DFT results

With MEAM (force field), we obtain for monoclinic MnFe2Ni2 (space group C2/m) a V/N of 11.6 Å^3/atom.
Calculations on CaAs2 (space group P21/m) with optB88-vdW yield a V/N of 23.5 Å^3/atom.
With PET-MAD-S 1.6 (machine-learned potential), we obtain for orthorhombic Cu2ZnGeS2Te2 (space group Fmm2) a V/N of 22.7 Å^3/atom.
Calculations on orthorhombic TaMoRuCo4Rh (space group Amm2) with HSE06 hybrid DFT yield a V/N of 12.2 Å^3/atom.
With r²SCAN+D3(BJ), we obtain for trigonal CdAt2 (space group P-3m1) a V/N of 38.9 Å^3/atom.
Calculations on trigonal HfTaCN (space group P3m1) with PET-MAD-S 1.6 (machine-learned potential) yield a V/N of 11.3 Å^3/atom.
With MACE-MPA-0+D3(BJ) (machine-learned potential), we obtain for rhombohedral Ir4Sb4Te3S (space group R3) a V/N of 21.1 Å^3/atom.
Calculations on ZrTi2Co6P6 (space group Fmmm) with SevenNet-0 (machine-learned potential) yield a V/N of 12.5 Å^3/atom.
With PET-MAD-S 1.6 (machine-learned potential), we obtain for cubic Ta (tantalum) (space group Im-3m) a V/N of 18.1 Å^3/atom. Measurements on Ta (Im-3m) find a volume of 18.06 Å³/atom (diffraction).
With SevenNet-l3i5 (machine-learned potential), we obtain for orthorhombic VMo2RuCN (space group Imm2) a V/N of 11.9 Å^3/atom.
With HSE06 hybrid DFT, we obtain for tetragonal Rb2N3I (space group P4/mbm) a V/N of 27.4 Å^3/atom.
With DFT (PBEsol), we obtain for TaTi2Nb12 (space group I4/m) a V/N of 17.4 Å^3/atom.
With r2SCAN meta-GGA, we obtain for Au3GeSb (space group P-1) (remark: doubtful) a V/N of 21.6 Å^3/atom.
Calculations on monoclinic Co2Pd2Ni5 (space group C2/m) with r2SCAN meta-GGA yield a V/N of 11.6 Å^3/atom.
With r2SCAN meta-GGA, we obtain for LaCdInGaAl4 (space group P4mm) a V/N of 21.9 Å^3/atom.
With rVV10, we obtain for monoclinic InAt3 (space group C2/m) a V/N of 43.0 Å^3/atom.